First-principles data

G0W0@r²SCAN gives SrC2 (P3121) (start: r²SCAN, carriers: electrons) an electron mass by G0W0, in the lightest direction of 0.51 mₑ, an electron mass by G0W0, in the heaviest direction of 0.70 mₑ, an assured density-of-states mass of the electrons by G0W0 of 1.33 mₑ, a complexity factor of the electrons by G0W0 of 3.7 and an assured complexity factor of the electrons by G0W0 of 3.7. r2SCAN gives Pt$_5$AgP (No. 123) a formation energy of -0.2 eV/atom. Experiment gives Ca3SiO5 (R3m) a formation enthalpy of -700.6 kcal/mol (hatrurite). r2SCAN gives Ca$_3$SiO$_5$ (No. 160) a formation energy of -3.2 eV/atom. r2SCAN predicts that TaW$_3$C$_4$ (No. 187) has a shear modulus of 248 GPa and a Young's modulus of 609 GPa. r²SCAN+rVV10 gives AgZnGaTe$_3$ (No. 20) a formation energy of -0.4 eV/atom. r²SCANh predicts that CuZn$_7$Al$_7$GeP$_8$S$_8$ (No. 160) has a formation energy of -0.8 eV/atom. HSE06+D3 gives ordered Mg$_{0.25}$Cd$_{0.5}$Zn$_{0.25}$Te (No. 82) a net magnetic moment of 0.0 μB/atom. r2SCAN gives Ta2Co3Si (P63/mmc) (remark: the magnetic order is undecided) a net magnetic moment of 0.1 μB/atom. r²SCAN+rVV10 predicts that Ga4Sb3As (P-43m) has a formation energy of -0.2 eV/atom. r2SCAN predicts that Ta3C2N (Immm) has a shear modulus of 200 GPa and a Young's modulus of 501 GPa. DD-r²SCANH with spin-orbit coupling gives NaLiTe (No. 62) an excess of the least direct gap over the band gap by DD-r2SCANH of 0.00 eV. As measured, BaRuO3 (R-3m) has a volume of 13.78 Å³/atom (diffraction). r2SCAN gives BaRuO$_3$ (No. 201) a volume of 14 Å³/atom. HSE06 gives La6Sc4Ga3Al2BO24 (I-4) a theoretical least direct gap of 4.64 eV, a theoretical band gap with spin-orbit coupling of 4.61 eV, a density of 5.44 g/cm³ and an energy above competing phases of 48 meV/atom. r²SCAN+rVV10 predicts that a (0001) slab of BiTaMo$_2$O$_{11}$ (No. 146) has a surface energy of 0.2 J/m2. r2SCAN gives a (02$\bar{2}$1) slab of Ti$_6$Ru$_7$Al (No. 148) a surface energy of 3.0 J/m2. r²SCAN+U predicts that Sr7Cu16PdO24 (Pmm2) has a volume of 13 Å³/atom. HSE06 predicts that NaDyS$_2$ (No. 166) (remark: 4f levels left out) has a theoretical least direct gap of 4.06 eV. r2SCAN gives Zr$_3$Ta$_6$C$_7$ (No. 162) a volume of 13 Å³/atom. HSE06 predicts that Ca2PbF6 (I4/mmm) has a theoretical band gap of 6.0 eV. r²SCAN+rVV10 (on a learned potential's structures, which DFT didn't relax again where its forces were small, with any size correction from that potential's own relaxations) gives Li$_2$MgCl$_4$ (No. 91) (ion: Mg, by: vacancy, directions: 1) a migration barrier for Mg by vacancies along the easiest path of 0.78 eV. r²SCANh predicts that Sr4GeTe2 (I-42d) has a theoretical band gap of 1.7 eV. r²SCAN+rVV10 predicts that a (010) slab of Cs$_3$TaTe$_4$ (No. 62) has an ionization energy of 3.9 eV. r2SCAN gives a (001) slab of FeNi$_{15}$Cu$_4$ (No. 85) a work function of 4.5 eV. In experiments on Fe3Sn (P63/mmc), the ordered moment is 2.27 μB (single crystal, for Fe, 2 K, SQUID saturation magnetisation per Fe) and the saturation magnetisation is 1.48 T (300 K). r2SCAN gives Fe$_3$Sn (No. 166) a largest atomic moment of 2.82 μB, a magnetisation of 1.65 T, a size of the spin polarisation at Fermi level of 21 % and a lead of parallel spins over the best other order of 69 meV per magnetic atom. r²SCAN+U gives GeV$_2$MoO$_{10}$ (No. 4) a formation energy of -2.1 eV/atom. r2SCAN gives ScGa3Al2 (P-4m2) a volume of 18 Å³/atom. r2SCAN predicts that AlSb (No. 136) has a net magnetic moment of 0.0 μB/atom. r²SCAN+rVV10 gives Al$_2$GeTe$_2$ (No. 164) a bulk modulus of 29 GPa. r²SCAN+rVV10 predicts that Rb$_5$AgP$_2$ (No. 194) has a density of 3.45 g/cm³, an energy above competing phases of -2 meV/atom and a cohesive energy of 2.16 eV/atom. r2SCAN predicts that a (100) slab of Zr$_5$Ge$_3$Te (No. 15) has a work function of 3.8 eV. r2SCAN gives NbW$_3$C$_4$ (No. 194) a net magnetic moment of 0.0 μB/atom. r2SCAN gives a (001) slab of La$_3$Ru (No. 62) a work function of 3.0 eV.